Within r²SCAN, a (14-50) slab of Fe7CoRh6 in R-3 is found to have a workfunction of 4.8 eV.

A (10-2) slab of MgSi in P2_1/m was studied in r²SCAN, where its workfunction equals 3.1 eV.

A (110) slab of Pd2PtCuHg2 in P4mm was studied in r²SCAN, where its workfunction equals 4.8 eV.

A (013) slab of Hf2Se3 in Fddd was studied in r²SCAN, where its workfunction equals 3.8 eV.

Within r²SCAN, the (10-10) surface of V2P in P-62m is found to have a workfunction of 4.3 eV.

Within r²SCAN, a (110) slab of MgMnNi4 in F-43m is found to have a workfunction of 4.1 eV.

Within r²SCAN, a (110) slab of L21 Mn2TiAl is found to have a workfunction of 4.2 eV.

Within r²SCAN, a (130) slab of SrV4N4 in I4/m is found to have a workfunction of 3.0 eV.

A (203) slab of Mo3Cr in P4/nmm was studied in r²SCAN, where its workfunction equals 3.8 eV.

A (213) slab of Cr5B3 in I4/mcm (spin polarization neglected) was studied in r²SCAN, where its workfunction equals 4.7 eV. In the lab, Cr5B3 (I4/mcm) shows a work function of 2.74 eV (298 K).

Within r²SCAN, the (101) surface of Fe3Se4 in C2/m is found to have a workfunction of 5.1 eV.

A (110) slab of Mn3IrSi in P2_13 was studied in r²SCAN, where its workfunction equals 4.1 eV.

The (312) surface of Ge in I41/a was studied in r²SCAN, where its workfunction equals 4.7 eV. Experimentally, Ge (Fd-3m) has a work function of 4.62 eV (photoelectric threshold).

A (210) slab of Co2TiSi in Pnma was studied in r²SCAN, where its workfunction equals 4.3 eV.

The (110) surface of Fe3Ge in Fm-3m was studied in r²SCAN, where its workfunction equals 4.6 eV.

Within r²SCAN, a (310) slab of LiFe4N4 in I4/m is found to have a workfunction of 4.8 eV.

A (3-2-12) slab of Ti6FeC7 in R-3 was studied in r²SCAN, where its workfunction equals 4.4 eV.

Within r²SCAN, a (100) slab of CaMgCu4 in F-43m is found to have a workfunction of 3.7 eV.

A (111) slab of Mn2FeRu in P4/mmm was studied in r²SCAN, where its workfunction equals 4.6 eV.

A (10-10) slab of ScTaN2 in P6_3/mmc was studied in r²SCAN, where its workfunction equals 3.4 eV.

Within r²SCAN, a (210) slab of FePtSi in Pnma is found to have a workfunction of 4.9 eV.

A (20-25) slab of Nb2VMn3 in R-3m was studied in r²SCAN, where its workfunction equals 3.8 eV.

Within r²SCAN, a (10-12) slab of dhcp FeH is found to have a workfunction of 4.3 eV.

Within r²SCAN, a (102) slab of CoSi in P2_1/c (spin polarization neglected) is found to have a workfunction of 5.0 eV. Experimentally, CoSi (P213) has a work function of 4.87 eV (polycrystal).

Within r²SCAN, a (201) slab of Pt3Ge2 in Pnma is found to have a workfunction of 5.0 eV.

The (201) surface of Na2Mn2GaTe5 in C2 was studied in r²SCAN, where its workfunction equals 5.3 eV.

A (110) slab of MgFe2Ir4Al in I4_1/amd was studied in r²SCAN, where its workfunction equals 4.8 eV.

A (112) slab of MoMn4OsZn2C in Pmmm was studied in r²SCAN, where its workfunction equals 4.8 eV.

The (112) surface of Ti4Mn2InAl in P-4m2 was studied in r²SCAN, where its workfunction equals 4.3 eV.

A (211) slab of B2 NiAl (spin polarization neglected) was studied in r²SCAN, where its workfunction equals 4.7 eV. In experiments on NiAl (Pm-3m), the work function is 4.8 eV (single crystal, (110) face).

A (11-20) slab of VTcO3 in R3c was studied in r²SCAN, where its workfunction equals 4.4 eV.

Within r2SCAN+rVV10, a (001) slab of tetragonal MnCuAs is found to have a workfunction of 4.6 eV.